Simulation summary

When Ir$_{2}$NiSi$_{6}$ (space group I4/mmm) is calculated with PET-OMat-S (machine-learned potential), the elastic stiffness coefficient c$_{44}$ is 45.62 GPa, the Hill-averaged Poisson ratio is 0.399, the aggregate compressional wave velocity V$_{P}$ is 5.325 km s⁻¹, the speed of sound (shear waves, polycrystal) is 2.188 km s⁻¹ and the elastic Debye temperature θ$_{D}$ is 300.0 K.
We ran LDA on ScNiAs (space group F$\bar{4}$3m) (remark: without LO-TO splitting) and found that its maximum zone-center phonon frequency (no LO-TO splitting) is 278 cm-1.
We ran PBEsol on PbH$_{2}$ (space group P4$_{2}$/mnm) (at 16 GPa) and found that its frequency of the lowest Γ-point optical mode (negative values denote imaginary frequencies) is -459.0 cm-1.
When IrPb (space group R$\bar{3}$m) is calculated with PBEsol, the frequency of the lowest Γ-point optical mode (negative values denote imaginary frequencies) is 90.74 cm-1.
When ZnSiN2 (space group P3m1) (+0.75% biaxial strain in the (0001) plane) is calculated with PBEsol, the elastic strain energy is 1.492 meV/atom and the mean in-plane normal stress in the tension-positive convention is 2.916 GPa.
We ran PBE+U on HgV2O4 (space group I41/a) and found that its length of lattice vector a is 6.367 Å and its unit-cell parameter c is 8.810 Å.
Experimentally, BaTiO3 (P4mm) has a formation enthalpy of -1659.8 kJ/mol (298 K). We ran MACE-MPA-0 (machine-learned potential) on cubic perovskite BaTiO$_{3}$ (optimized from Pm-3m input geometry) and found that its enthalpy of formation is -3.22 eV/atom.
Experiment gives BaCdSbF (P4/nmm) a volume of 25.53 Å³/atom (200 K, diffraction). When BaCdSbF (space group P4/nmm) is calculated with RPBE, the cell volume per atom is 28.2 A^3/atom.
When a sheet of ZrSSe is calculated with vdW-DF2, the electron affinity is 5.45 eV.
When VAlO$_{3}$ (space group R32) is calculated with LAK, the net magnetization is 0.40 μB/atom.
When a sheet of GePH6F is calculated with PBE+D2, the electron effective mass m* is 0.51 m_0.
When ordered Hf$_{0.5}$Zr$_{0.5}$O$_{2}$ (space group Pc) (at 5 GPa) is calculated with PBE, the electron effective mass m* is 1.40 m_0.
We ran SevenNet-l3i5 (machine-learned potential) on ordered Mg$_{0.5}$Cd$_{0.5}$S (space group P3m1) and found that its cell volume per atom is 24.7 A^3/atom.
We ran PBEsol on ordered In$_{1.5}$Ga$_{0.5}$O$_{3}$ (space group R32) (+0.75% (10$\bar{1}$0) biaxial strain) and found that its computed E$_{gap}$ is 1.25 eV.
We ran Stillinger-Weber (force field) on an isolated sheet of MoSSe (+1.5% equibiaxial in-plane strain) and found that its frequency of the lowest Γ-point optical mode (negative values denote imaginary frequencies) is 133.1 cm-1.
We ran EAM (force field) on TiTa (space group Cmmm) (remark: without LO-TO splitting) and found that its maximum zone-center phonon frequency (no LO-TO splitting) is 243 cm-1.
When NbNO (space group I4$_{1}$md) (at 16 GPa) is calculated with PBE (remark: doubtful), the hole conductivity effective mass (directional harmonic mean) is 0.459 m_0.
We ran PBEsol on Sc$_{5}$GaN$_{6}$ (space group P2/m) and found that its D$_{calc}$ is 4.811 g cm⁻³, its mean nearest-neighbour (NN) spacing is 2.197 Å, its length of lattice vector a is 5.444 Å, its cell length b is 3.133 Å, its unit-cell parameter c is 7.660 Å and its interaxial angle β in the conventional cell is 90.76 deg.
When Li$_{2}$SrSnS$_{4}$ (space group I$\bar{4}$2m) (+2.4% [100] uniaxial strain, lateral dimensions fixed) is calculated with PBEsol, the mean nearest-neighbour (NN) spacing is 2.507 Å, the d$_{min}$(Li–first shell) is 2.461 Å and the maximum first-shell bond length around lithium is 2.504 Å.
In experiments on Li2HOI (Pnma), the volume is 19.12 Å³/atom (diffraction). When Li$_{2}$HOI (space group Pnma) is calculated with SevenNet-l3i5 (machine-learned potential), the cell volume per atom is 19.8 A^3/atom.
We ran PBE on NiBr3 (space group R-3) and found that its computed E$_{gap}$ is 0.00 eV.
When GaAlAsSb (space group P3m1) is calculated with PET-MAD-S 1.6 (machine-learned potential), the enthalpy of formation is -0.37 eV/atom.
We ran PBE on Ba3AlAs3 (space group Cmce) (+1.5% shear strain between [010] and [001]) and found that its electron effective mass m* is 0.67 m_0.
When Pb$_{2}$HfSnO$_{6}$ (space group Amm2) is calculated with PBEsol, the computed E$_{gap}$ is 2.33 eV.
We ran HSE06@PBE on RbAlO$_{2}$ (space group Fd$\bar{3}$m) (at the lattice parameters of KAlO$_{2}$) and found that its computed E$_{gap}$ is 5.18 eV.
We ran PBEsol+SOC on an isolated sheet of HfTiS$_{2}$Se$_{2}$ (uniaxially strained by +2.4% along a shortest lattice vector, transverse dimensions unchanged) and found that its electron affinity is 5.43 eV.
As measured, Ta (Im-3m) has a bulk modulus of 196.3 GPa. We ran EAM (force field) on α-Ta and found that its incompressibility is 192 GPa.
We ran PBE on ZrWC$_{2}$ (space group P$\bar{6}$m2) (ε$_{biax}$ = +2.4% in the (0001) plane, all other strains zero) and found that its density of electronic states g(E) within roughly 0.2 eV on either side of the Fermi level is 0.652 states/eV per atom and its average Fermi velocity is 2.909 10⁵ m/s.
When SnHgSTe (space group R3m) is calculated with PBE (remark: doubtful: the gap is so narrow that the bands may be crossed or inverted), the computed lowest direct band-gap energy E$_{dir}$ is 0.117 eV.
We ran PBE on SiSn (space group P3m1) and found that its density of electronic states g(E) within roughly 0.2 eV on either side of the Fermi level is 0.142 states/eV per atom.
When MnCoPtNi (space group Pmmm) is calculated with PBE, the net magnetization is 1.10 μB/atom.
We ran r2SCAN on Tl$_{3}$BiCl$_{6}$ (space group Fm$\bar{3}$m) and found that its electron effective mass m* is 0.69 m_0.